Simulation summary

crystal; space group; case; theory; result; lab value
21H-SiC; P3m1, No. 156; -1% biaxial strain parallel to (0001); PBEsol; calculated E_g (direct) 2.602 eV; unstrained SiC (cubic, F-43m): smallest direct gap 6.0 eV (300 K)
BaAl2Ga2O7; P63/m, No. 176; at 4.5 gigapascals; RS-DDH; calculated E_g (direct) 7.274 eV; -
Sn3PbO8; Pm; +2% biaxial strain in the (001) plane, other dimensions held; CAM-B3LYP; "calculated E_g (direct) 4.609 eV; 50th-percentile optical transition energy 12.07 eV"; -
Cu2ZnGeTe4; I-4; at 3 GPa; HSE06; calculated E_g (direct) 0.867 eV; -
C3H9In; P42/n; at 4.5 GPa; LDA; calculated E_g (direct) 3.996 eV; -
LaLuAl2O6; R32, No. 155; -; r2SCAN0; calculated E_g (direct) 7.881 eV; -
Se; C2/c, No. 15; at 4 gigapascals; rev-vdW-DF2; calculated E_g (direct) 0.313 eV; Se (P3221) at ambient pressure: smallest direct gap 1.95 eV (at an unstated temperature)
HfSn2TiS8; C2/m, No. 12; +3.6% biaxial strain parallel to (001); HSE06; "calculated E_g (direct) 0.649 eV; elastic strain energy 17.16 meV per atom; direction-averaged in-plane stress σ_ip (positive for tension) 3.326 GPa"; -
NaScO2; R-3m, No. 166; -; evGW@r2SCAN; calculated E_g (direct) 4.220 eV; -
Pb7S3Se3Te; R3m, No. 160; +1% biaxial strain parallel to (0001); r2SCAN; calculated E_g (direct) 0.672 eV; -
Cs2TlPO4; Imm2, No. 44; -; RS-DDH; "calculated E_g (direct) 6.044 eV; 50th-percentile optical transition energy 12.95 eV"; -
Pt8SeS7; P1, No. 1; uniaxially strained by +1.6% along [010]; HSE06; "calculated E_g (direct) 1.266 eV; elastic strain energy 1.960 meV per atom; uniaxial normal stress (compression negative) 2.327 GPa"; -
BaAlCuS3; Cmcm, No. 63; -; HSE06; "calculated E_g (direct) 1.737 eV; 50th-percentile optical transition energy 6.880 eV"; -
VSeSN3Cl2; P-1, No. 2; -; r2SCANh; calculated E_g (direct) 1.571 eV; -
PbTiTeO6; P-6c2, No. 188; -; HSE06; calculated E_g (direct) 2.878 eV; -
Mg2Hg4Se4TeS; Cm, No. 8; -; M06-SX; "calculated E_g (direct) 1.076 eV; harmonic average of the effective mass of holes over crystal directions 0.244 m₀"; -